Computed values

With PW91, we obtain for Al₂PAs (P3m1) (uniaxial strain ∥ [0001]: -2%) a calculated smallest direct gap of 1.803 eV.
Calculations on HfZrTi₂S₈ (Cmm2) (+2% isotropic strain within the (001) plane) with DFT (r2SCAN) yield a hole mass (harmonic mean over directions) of 0.342 m_e.
Calculations on YSc2InN4 (I-4m2) (+1% biaxial strain in the (001) plane) with DFT (PBE) yield an energy relative to the unstrained cell of 2.456 meV/atom and a mean in-plane stress, positive in tension of 3.144 GPa.
With PET-OMAD-S (machine-learned potential), we obtain for strontium dioxide (I4/mmm) (remark: without LO-TO splitting) a highest zone-center phonon frequency of 913 cm-1. In the lab, it shows a highest zone-centre phonon of 865 cm⁻¹ (powder, Raman).
With DFT (PBEsol), we obtain for HfNiSi₂ (P4/mmm) a formation energy of -0.51 eV/atom.
Calculations on zinc-blende cadmium monosulfide with DFT (PBE) yield a calculated smallest direct gap of 1.037 eV. Measurements on CdS (F-43m) find a band gap of 2.42 eV (sphalerite, 298 K).
With DFT (PBEsol), we obtain for YScN₂ (C2/m) (+2% isotropic strain within the (001) plane) a longest distance from N to its first shell of neighbours of 2.440 Å and a strain normal to the (001) plane of -0.964 %.
Calculations on copper indium oxide (P3m1) (under 4 GPa) with DFT (PBEsol) yield a density of states within about 0.2 eV of the Fermi level of 0.434 states/eV per atom and a mean Fermi velocity of 1.917 10⁵ m/s.